Q: What does r2SCAN give for magnesium aluminum oxide (C2/m)?
A: The density is 2.72 g/cm³, the energy above competing phases is 177 meV/atom and the cohesive energy is 5.97 eV/atom.
Experimentally, MgAl2O4 (Fd-3m) has a density of 3.582 g/cm³ (298 K) and a cohesive energy of 6.101 eV per atom.

Q: What does HSE06 give for sodium nickelate (Pna21)?
A: The computed least direct gap is 3.37 eV and the density is 3.61 g/cm³.
When NaNiO2 (monoclinic low-temperature form, C2/m) is measured, the density is 4.72 g/cm³.

Q: What does r²SCAN+rVV10 give for copper(II) pyrophosphate (P21/m)?
A: The largest atomic moment is 0.71 μB, the magnetisation is 0.00 T and the lead of parallel spins over the best other order is -18 meV per magnetic atom.

Q: What does PBEsol+DMFT at 600 K with a fixed double counting give for PrCo3Cu2 (P6/mmm) (double counting: fixed, kelvin: 600) (remark: 4f levels left out; 4f moments left out)?
A: The magnetic ions' share of the states at the poorer edge of the gap by DMFT, taken as 0 if there is no gap or a wide band sets it is 0.00 % and the mean lasting moment of the Co atoms by DMFT is 0.90 μB.

Task: estimate the r2SCAN result for Ga2Ge3N4 (P-1).
Answer: computed least direct gap 1.82 eV

Q: What does r2SCAN give for HgAu2In4Te8 (P-42m)?
A: The formation energy is -0.37 eV per atom.

Task: estimate the r2SCAN result for MgIn2SiN4 (Pmn21).
Answer: density 5.42 g/cm³, energy above competing phases 29 meV/atom and cohesive energy 4.50 eV/atom

Q: What does r2SCAN give for Li2AgSiO4 (I-42m)?
A: The density is 4.11 g/cm³, the energy above competing phases is 70 meV/atom and the cohesive energy is 4.78 eV/atom.

Task: estimate the r2SCAN result for TaPd2Ge3 (Pmc21).
Answer: volume 16.3 Å³ per atom

Q: What does r²SCAN+rVV10 give for Cd3SeS2 (Cc)?
A: The shear modulus is 16 GPa and the Young's modulus is 43 GPa.

Task: estimate the r2SCAN result for dipotassium oxide (Fddd).
Answer: formation energy -0.99 eV per atom
Experimentally, K2O (Fm-3m) has a formation enthalpy of -361.5 kJ/mol, or -1.249 eV/atom (298 K).

Q: What does r2SCAN give for AgTaS3 (Cc)?
A: The volume is 21.7 Å³ per atom.
In experiments on AgTaS3 (Cmc21), the volume is 18.39 Å³/atom (diffraction).

Q: What does r2SCAN give for YRuVO6 (P-1)?
A: The volume is 11.4 Å³ per atom.

Q: What does r²SCAN+rVV10 give for thallous selenide (P63/mmc)?
A: The bulk modulus is 16 GPa.

Q: What does r²SCAN+rVV10 give for NbRuWTe6 (P21)?
A: The density is 8.02 g/cm³, the energy above competing phases is 52 meV/atom, the cohesive energy is 4.40 eV/atom and the states at Fermi level is 0.23 per eV per atom.

Task: estimate the r²SCAN+U result for CuMnInO4 (P2/m).
Answer: largest atomic moment 3.30 μB, magnetisation 0.00 T and lead of parallel spins over the best other order -35 meV per magnetic atom